First-principles data

Compound, Symmetry, Case, Functional, Remark, Result, experiment
trigonal Ta2Nb3VC3, P3m1, -, PET-OMAD-S (machine-learned potential), -, volume 13.2 Å³ per atom, -
trigonal TeP2O6F2, P-3, "+1% biaxial strain in the (0001) plane, other dimensions held", rVV10, without LO-TO splitting, highest Γ-point phonon frequency 999 cm⁻¹, -
orthorhombic rhodium monophosphide, Cmcm, -, DFT (PBEsol), -, volume 15.1 Å³ per atom, -
tetragonal LaCoGa5, P4/mmm, -, MACE-MPA-0 (machine-learned potential), -, E_form -0.45 eV/atom, -
trigonal Ga2AlN2As, P3m1, at 4 GPa, PET-MAD-S 1.6 (machine-learned potential), -, lowest Γ-point phonon frequency excluding acoustic modes (imaginary reported as negative) 45.65 cm⁻¹, -
NbRu3Si4, R3, -, DFT (r2SCAN), -, average DOS within approximately ±0.2 eV of the Fermi level 0.509 states/eV per atom, -
cubic Ga2Si2O7, Fd-3m, -, DFT (r2SCAN), -, E_form -2.36 eV/atom, -
orthorhombic BaAlGaSe4, Ama2, +1.5% uniaxial strain along [001], DFT (r2SCAN), -, "energy difference ΔE with respect to the unstrained lattice 1.501 meV atom⁻¹; uniaxial stress (+ tensile, − compressive) 1.099 GPa", -
monoclinic tungsten trifluoride, C2/m, +1.6% biaxial strain in the (001) plane, rVV10, -, energy difference ΔE with respect to the unstrained lattice 5.805 meV atom⁻¹; average of the two in-plane principal stresses (tension taken as positive) 4.613 GPa, -
corundum-type vanadium(III) oxide, -, -, SOGGA11, -, theoretical band gap 0.00 eV, V2O3 (phase not stated): band gap = 0.66 eV (low-temperature insulating phase)
B4P2AsSb, Amm2, -, GFN1-xTB (tight binding), -, hole conductivity effective mass (directional harmonic mean) 0.199 m0; Hill shear modulus 113.7 GPa; modulus of elasticity (Hill average) 270.9 GPa; ν_VRH 0.191; H_V (empirical estimate) 17.17 GPa, -
CsLiOsO4, I-4, -, DFT (PBEsol), -, volume 21.1 Å³ per atom, -
rhombohedral ScSbCo2O6, R3, -, HISS, not the ground state, electron effective mass m* 0.64 m0, -
L12 TiCo3, Pm-3m, +1.5% biaxial strain in the (001) plane, SOGGA, -, net magnetic moment μ 0.64 μB per atom, -
trigonal ordered In0.5Al0.5P, P3m1, -1.5% uniaxial strain along [0001], QSGW, -, theoretical band gap 2.51 eV, "In0.5Al0.5P (zincblende random alloy, F-43m): smallest direct gap = 2.6 eV (film, low-temperature optical absorption)"
tetragonal NbRhAg2, P4/mmm, -, DFT (PBEsol), -, average DOS within approximately ±0.2 eV of the Fermi level 1.010 states/eV per atom; average band velocity magnitude at E_F 3.504 10⁵ m/s, -